DFT results

hexagonal ordered In0.25Al0.75Se (P63mc, no. 186), under 3 GPa pressure by rVV10 -> volume per atom 24.8 Å³/atom
orthorhombic ordered Ga0.4Al0.6P0.6As0.4 (Imm2, no. 44), under 1 GPa pressure by PET-OMat-S (machine-learned potential) -> volume per atom 21.6 Å³/atom
Fr2NbSeCl5 (I4mm), -3% uniaxial strain along [001] by r2SCAN+SOC -> volume per atom 33.2 Å³/atom
cubic Y3SiC (Pm-3m, no. 221) by DFT (LDA) -> volume per atom 20.8 Å³/atom
tetragonal CrCoPd2 (P4/mmm, no. 123) by HISS (remark: doubtful: it relaxed to a cell whose proportions differ from the given one's by over 8%) -> volume per atom 14.9 Å³/atom
orthorhombic TaIr (Cmcm, no. 63) by DFT (LDA) -> volume per atom 15.8 Å³/atom [measured: TaIr (Pmma): volume = 15.47 Å³/atom (diffraction)]
tetragonal BaPtSn3 (I4mm, no. 107) by DFT-r2SCAN -> volume per atom 27.1 Å³/atom
orthorhombic PbGe2S2Se (Cmc21, no. 36) by DFT-HSE06 -> volume per atom 27.1 Å³/atom
monoclinic RbCsAg3AuSb2 (Cm, no. 8) by DFT-r2SCAN -> volume per atom 37.8 Å³/atom
cubic spinel MgV2O4, +3% biaxial strain parallel to (001) by DFT-PBEsol (remark: not the ground state) -> volume per atom 10.4 Å³/atom [measured: unstrained MgV2O4 (Fd-3m): volume = 10.66 Å³/atom (diffraction)]
hexagonal MnAu5 (P-62m, no. 189), under 6 GPa pressure by TM -> volume per atom 16.1 Å³/atom
tetragonal Zn2SiO4 (I-42m, no. 121), uniaxial [001] strain of +0.5% by mBEEF -> volume per atom 12.6 Å³/atom [measured: unstrained Zn2SiO4 (R-3): volume = 12.46 Å³/atom (diffraction)]
monoclinic ordered Sr2.5Ca0.5Ag2Zn (C2/m, no. 12), under 2 GPa pressure by DFT-r2SCAN -> volume per atom 27.1 Å³/atom
monoclinic ScVO4 (P2/c, no. 13), uniaxial [010] strain of -1.6% by DFT-PBEsol -> volume per atom 9.9 Å³/atom [measured: unstrained ScVO4 (I41/amd): volume = 11.79 Å³/atom (296 K, diffraction)]
Ca2HgZnS4 (R3m) by vdW-DF2 -> volume per atom 28.9 Å³/atom
rhombohedral ordered Sn0.4Si0.2Ge0.4 (R3m, no. 160), under 6 GPa pressure by DFT-r2SCAN -> volume per atom 24.8 Å³/atom